Na₂F [No. 164] | PW91 | volume: 20 Å³ per atom
AuGa₂ [No. 225] | CHGNet 0.3.0 (machine-learned potential) | volume: 20 Å³ per atom [experiment: volume 18.57 Å³/atom (diffraction)]
SnSi₅ [No. 119], biaxially strained by -1.5% in the (001) plane | DFT (LDA) | volume: 22 Å³ per atom
In₂NAs [No. 115] | DFT-r2SCAN | volume: 21 Å³ per atom
rock-salt NbC [Fm-3m] | DFT-PBE | volume: 11 Å³ per atom [experiment: volume 11.16 Å³/atom (diffraction)]
VCd3 [I4/mmm] | DFT-PBEsol | volume: 19 Å³ per atom
ZrTa₂B₆ [No. 166] | DFT-PBE | volume: 10 Å³ per atom
AlB2-type ScB₂ | DFT-PBEsol | volume: 10 Å³ per atom [experiment: volume 10.08 Å³/atom (diffraction)]
Zn₂SeTe [No. 115] | DFT-PBEsol | volume: 25 Å³ per atom
AlB₂N₂P [No. 156], biaxially strained by -1% in the (0001) plane | MACE-MPA-0 (machine-learned potential) | volume: 10 Å³ per atom
Pd [Fm-3m], -1.2% uniaxial strain along [001] | DFT-r2SCAN | volume: 15 Å³ per atom [experiment: unstrained Pd (Fm-3m): volume 14.75 Å³/atom (diffraction)]
hexagonal diamond Si [P63/mmc] | PET-OMAD-S (machine-learned potential) | volume: 20 Å³ per atom [experiment: Si (Fd-3m): volume 20.02 Å³/atom (298 K, diffraction)]
antifluorite Li₂Te [No. 225] | DFT-PBE | volume: 23 Å³ per atom [experiment: volume 22.93 Å³/atom (diffraction)]
CdZnS₂ [No. 115], biaxially strained by +2.4% in the (001) plane | PBE+D3(BJ) | volume: 23 Å³ per atom
Ba₂CuO₂Cl [No. 166] | AM05 | volume: 25 Å³ per atom [experiment: volume 24.99 Å³/atom (diffraction)]
3C-Ag, under 6 GPa | GFN1-xTB (tight binding) | volume: 18 Å³ per atom [experiment: Ag (Fm-3m) at ambient pressure: volume 17.06 Å³/atom (diffraction)]
KNa3Mg4Sb4 [I4mm] | DFT-PBEsol | volume: 28 Å³ per atom
Hf₂CO [No. 166] | DFT-PBEsol | volume: 12 Å³ per atom
wurtzite ZnSe [P63mc] | DFT (LDA) | volume: 22 Å³ per atom [experiment: volume 22.39 Å³/atom (diffraction)]
TaMoCS [P3m1] | DFT-r2SCAN | volume: 13 Å³ per atom
rock-salt PbS, biaxially strained by +3% in the (111) plane | PET-MAD-S 1.6 (machine-learned potential) | volume: 27 Å³ per atom [experiment: unstrained PbS (Fm-3m): volume 26.15 Å³/atom (diffraction)]
antifluorite Rb2Se [Fm-3m], -1.5% biaxial strain in the (001) plane | PET-OMat-S+D3(BJ) (machine-learned potential) | volume: 42 Å³ per atom [experiment: unstrained Rb2Se (Fm-3m): volume 42.97 Å³/atom (diffraction)]
argutite (GeO₂), biaxially strained by -0.75% in the (001) plane | DFT-PBEsol | volume: 9 Å³ per atom [experiment: unstrained GeO2 (P42/mnm): volume 9.20 Å³/atom (diffraction)]
AgCuAl [P3m1] | PET-OMat-S (machine-learned potential) | volume: 15 Å³ per atom